DFT results

rhombohedral PRbSn (R3m, No. 160) by HSE12 → calculated min. direct gap 1.698 eV, reciprocal of the direction-averaged inverse hole effective mass 0.348 mₑ
CdSb2 (I4122), +0.75% biaxial strain in the (110) plane by SG4 → DOS within ~0.2 eV of EF 0.131 states/eV per atom, strain energy 0.734 meV per atom, average in-plane stress (tensile positive) 0.580 GPa
rhombohedral Hf2N2Ti (R-3m, No. 166), +2.25% shear strain between [0001] and [1-100] by PET-OMAD-S (machine-learned potential) (remark: without LO-TO splitting) → highest optical phonon frequency at Γ 571 cm^-1
AlB2Mn2 MAB phase (Cmmm, No. 65) by r²SCAN → lattice constant a 2.868 Å, b lattice parameter 11.04 Å, c lattice constant 2.813 Å, volumetric mass density 5.908 g/cm3, average nearest-neighbor distance ⟨dNN⟩ 1.994 Å, minimum distance from B to its nearest neighbors 1.741 Å; vs expt.: a = 2.92, b = 11.061, c = 2.896 Å (powder XRD, on the paper's own axes)
monoclinic AgCu2Ni (P2/m, No. 10) by PET-OMat-S (machine-learned potential) → bulk modulus 137 GPa
monoclinic BrF3PdRbTl (Pm, No. 6), -1% biaxial strain in the (001) plane by r²SCAN (remark: without LO-TO splitting) → highest optical phonon frequency at Γ 502 cm^-1
tetragonal IrSi2 (I4/mcm, No. 140) by r²SCAN → volume per atom 14 Å³/atom
hexagonal Al2BaO4 (P6_322, No. 182), +5.4% shear strain between [1-100] and [0001] by r²SCAN+D3(BJ)-ATM → static dielectric constant ε0 11